DFT results

| Compound | Symmetry | measured | Functional | Elastic constant C33 [GPa] | Elastic constant C44 [GPa] | Elastic constant C66 [GPa] |
|---|---|---|---|---|---|---|
| TiOCl | Pmmn | - | rev-vdW-DF2 | 28.9 | 15.5 | 44.2 |
| cubic perovskite RbCaF$_3$ | - | - | r2SCAN+D3 | 126 | 21.0 | 21.0 |
| B$_6$O | R-3m, #166 | - | r2SCAN+D3 | 489 | 189 | 247 |
| bcc Ta | - | C44 82 GPa (bcc, 300 K, adiabatic) | BEEF-vdW | 259 | 80.2 | 80.2 |
| LiGdF4 | I41/a | - | PBE0 | 155 | 38.6 | 27.4 |
| fluorite-type AuGa$_2$ | - | - | r²SCAN | 105 | 25.3 | 25.3 |
| AlB2-type MgB$_2$ | - | - | vdW-DF3-opt2 | 266 | 72.5 | 184 |
| andradite (Ca$_3$Fe$_2$Si$_3$O$_{12}$) | - | C44 85 GPa (andradite, garnet, single crystal, 298 K, 96 mol% andradite) | BLYP | 229 | 69.7 | 69.7 |
| BaV$_2$O$_6$·H$_2$O | P2$_1$2$_1$2$_1$, #19 | - | r2SCANh | 33.3 | 15.5 | 27.9 |
| zinc-blende CuCl | F-43m, #216 | C44 13.6 GPa (single crystal, 300 K) | GGA-PBE | 57.1 | 16.3 | 16.3 |
| barite-type BaCrO$_4$ | - | - | r2SCAN+rVV10 | 112 | 3.7 | 22.6 |
| BiCuOSe | P4/nmm | - | r2SCAN+D4 | 110 | 30.2 | 46.5 |
| GdPdBi | F-43m, #216 | - | r2SCAN+D4 | 142 | 41.7 | 41.7 |
| CaF$_2$ | Fm-3m, #225 | C44 33.8 GPa (cubic, single crystal, 298 K), C66 33.8 GPa (fluorite, single crystal) | HSE | 165 | 32.4 | 32.4 |
| Ge-I | - | C44 67.1 GPa (at room temperature, by ultrasonic waves, on a single crystal) | optB88-vdW | 103 | 55.6 | 55.6 |
| alpha-NiS | - | - | r2SCAN+D4 | 192 | 45.2 | 58.0 |
| Be3Al2Si6O18 | P6/mcc | C33 283.4 GPa (hexagonal, single crystal, 298 K), C44 65.3 GPa (beryl, single crystal, 298 K), C66 86.6 GPa (beryl, single crystal, bending and twisting rods) | optB86b-vdW | 267 | 60.0 | 82.9 |
| B20 CoSi | P2$_1$3, #198 | C44 115.9 GPa (single crystal, 300 K) | r2SCAN0 | 348 | 129 | 129 |
| rock-salt EuSe | - | C44 22.8 GPa (cubic, 77 K) | RPBE | 93.9 | 21.8 | 21.8 |
| ε-FeSi | P2$_1$3, #198 | C44 139.2 GPa (single crystal, 6.5 K, ultrasonic pulse-echo) | vdW-DF3-opt2 | 390 | 158 | 158 |
| zinc-blende GaP | - | C44 70.47 GPa (zincblende, single crystal, 300 K, n-type, 1-8e16 cm-3) | revPBE+D3 | 135 | 68.9 | 68.9 |
| scheelite-type CaMoO4 | I41/a | C33 126.5 GPa (tetragonal, single crystal, 298 K), C44 36.9 GPa (tetragonal 4/m, single crystal), C66 45.1 GPa (tetragonal, single crystal, 298 K) | MS2 | 126 | 34.9 | 43.6 |
| Cr | Im-3m, #229 | C44 100 GPa (bcc, single crystal, 300 K, adiabatic) | GGA-PBE | 437 | 97.6 | 97.6 |
| rock-salt RbCl | Fm-3m, #225 | C44 4.75 GPa (B1, single crystal, 298 K, adiabatic) | AM05 | 30.5 | 5.4 | 5.4 |